Computed values

According to CHGNet 0.3.0 (machine-learned potential), Sr₂HfZrO₆ in I4/m, tetragonal (-1% biaxial strain in the (001) plane) has a volume per atom of 14 Å^3/atom.
According to PBE+U, KNaMnO2 in Cccm has a volume per atom of 16 Å^3/atom.
According to GGA-PBEsol, Ta₅HfC₃Si₃ in Cm, monoclinic (-3% biaxial strain in the (001) plane) has a volume per atom of 14 Å^3/atom.
According to PW91, ditantalum pentoxide in Cmmm, orthorhombic (+2.4% uniaxial strain along [010]) has a volume per atom of 14 Å^3/atom. Experiment gives unstrained Ta2O5 (Pmmm) a volume of 12.73 Å³/atom (diffraction).
At the GGA-PBE level, SnSi4C in Cm (-0.75% biaxial strain in the (010) plane) shows a volume per atom of 20 Å^3/atom.
At the PET-OMAD-S (machine-learned potential) level, W₄MoN₅ in P6̄m2, hexagonal (+1% uniaxial strain along [0001]) shows a volume per atom of 10 Å^3/atom.
According to PET-OMat-S (machine-learned potential), HgZnSeTe in P3m1, trigonal (+1.5% biaxial strain in the (11-20) plane) has a volume per atom of 31 Å^3/atom.
At the MACE-MPA-0 (machine-learned potential) level, Co₂Pt₃PdNi₂ in Pmm2, orthorhombic (-2% biaxial strain in the (100) plane) shows a volume per atom of 13 Å^3/atom.
According to GGA-PBE, L10 iron platinum has a volume per atom of 14 Å^3/atom. In experiments on it, the volume is 13.80 Å³/atom (diffraction).
At the rev-vdW-DF2 level, rock-salt LaSe in Fm-3m (at 3 GPa) shows a volume per atom of 27 Å^3/atom. Experimentally, LaSe (Fm-3m) at ambient pressure has a volume of 27.60 Å³/atom (diffraction).
At the PET-OMAD-S (machine-learned potential) level, titanium(IV) oxide(B) in C2/m, monoclinic (-1% uniaxial strain along [010]) shows a volume per atom of 12 Å^3/atom. In experiments on unstrained TiO2 (P42/mnm), the volume is 10.41 Å³/atom (diffraction).
At the LDA level, In₄NAs₃ in Pmm2, orthorhombic shows a volume per atom of 24 Å^3/atom.